Computed values

SmZn2 (#74) by r2SCAN with the coupling to phonons -> electronic specific heat coefficient γ calculated with r2SCAN 9.34 mJ/(mol K²)
Mn4Ta2O9 (#165) by DFT-HSE06 -> computed direct gap Eg^dir 4.05 eV, computed electronic band gap Eg with SOC included 4.02 eV; vs observed: band gap = 3.5 eV (powder, UV-vis diffuse reflectance)
AgCdGaTe3 (#9), (101) facet by r2SCAN+rVV10 -> surface energy 0.40 J m⁻²
Sc2GeS (R-3m) by DFT-HSE06 -> computed electronic band gap 0.00 eV
Sr2AlNbO6 (Fm-3m), no spin by DFT-r2SCAN -> crystal density 5.50 g/cm^3, cohesive energy Ec 6.36 eV atom⁻¹
Cu2HgSiS4 (#121), (001) facet by DFT-r2SCAN (remark: may be polar) -> surface energy 1.17 J m⁻²
ScNb3C4 (#65) by DFT-r2SCAN -> hyperbolic bandwidth 0.00 eV, metric chroma (C*) 7, L* 68, a* (+ red, − green) -3, b* value -6, lowest principal plasma energy 4.94 eV
RaS (Fm-3m) by r2SCAN+rVV10 -> crystal density 6.00 g/cm^3, decomposition energy ΔEd (compound minus competing phases) -313 meV per atom, cohesive energy Ec 4.66 eV atom⁻¹; vs observed: density = 6.03 g/cm³
chalcopyrite GaAs0.5P0.5 (#122) by HSE06+D3 -> formation enthalpy -0.46 eV atom⁻¹
MgFeVMo3O14 (#4) by r2SCAN+U -> bulk modulus B0 59 GPa
Hf2CN (#166) by derived from Eliashberg theory (on r2SCAN's linear response, with PBEsol's spin-orbit correction) -> clean-limit depairing current density 13.8 MA/cm²
Mn3Al4 (#71) by DFT-r2SCAN -> V/N 14.4 Å^3/atom
Sm3Co6Sn5 (#71) by DFT-r2SCAN (remark: 4f moments left out) -> net spin moment 0.00 μB/atom
Zr2NiGa3 (#8) by r2SCAN, from the Fermi surface -> mean plasma frequency 3.29 eV
Al2GeTe (#122) by HSE06, on the structure from HSEsol, of the electrons alone, at long wavelengths -> refractive index from the HSE06 hybrid functional 3.130, HSE06-calculated refractive-index anisotropy Δn 0.022
TlY5Te5 (#8) by DFT-r2SCAN -> bulk modulus B0 45 GPa
SrMg2Al2N4 (#8) by r2SCANh -> formation enthalpy -1.26 eV atom⁻¹
YMoN2 (#62) by DFT-r2SCAN (remark: without scattering by electrons; metallic, and in good metals electrons carry most of the heat; the lattice part leaves out scattering by electrons, so may be too high) -> κ_lat along the a axis at 300 K from the phonon Boltzmann equation in r2SCAN 21.25 W/mK, phonon thermal conductivity along b at 300 K from r²SCAN Boltzmann transport calculations 32.92 W/mK, c-axis phonon thermal conductivity κph at T = 300 K (Boltzmann transport equation, r²SCAN meta-GGA) 18.64 W/mK, directionally averaged lattice thermal conductivity κl at 300 K for a monoisotopic composition (Peierls–Boltzmann equation, r2SCAN) 25.69 W/mK, κL along the highest-κ direction at 300 K (r2SCAN, BTE) 32.92 W/mK
BaCuSeF (#129) by DFT-HSE06 -> net spin moment 0.00 μB/atom
SbS (#12) by HSE06 with spin-orbit coupling -> HSE06 band gap including spin–orbit coupling 0.00 eV, E_inv (HSE06, negative for inverted bands) -0.83 eV, topological gap (HSE06) 0.00 eV
LaLu3S6 (#11), (10-3) facet by DFT-r2SCAN -> surface energy 0.79 J m⁻²
Ti5Te4 (I4/m) by DFT-PBEsol -> formation enthalpy -0.74 eV atom⁻¹
CaLaMnNbO6 (P21), temperature: 300 by Boltzmann equation in r2SCAN+U (remark: without scattering by spins) -> isotropically averaged lattice contribution to the thermal conductivity at 300 K (DFT+U, r2SCAN functional) 2.66 W/mK, lattice thermal conductivity along the least conductive direction at 300 K (BTE, r2SCAN+U) 2.54 W/mK, lattice thermal conductivity anisotropy κ_max/κ_min at 300 K (r2SCAN+U, BTE) 1.12
BaZn2O3 (Cmc21) by r2SCAN, harmonic -> minimum optical phonon frequency at q = 0 (r2SCAN, imaginary given as negative) 63 cm-1, maximum Γ-point phonon frequency ω_max (r²SCAN, no non-analytic term correction) 580 cm-1, lowest cell-doubling phonon frequency (r2SCAN, negative if imaginary) -16 cm-1, phonon ω_min (r2SCAN, negative if imaginary, else 0) -16 cm-1, ω_max (r2SCAN) 588 cm-1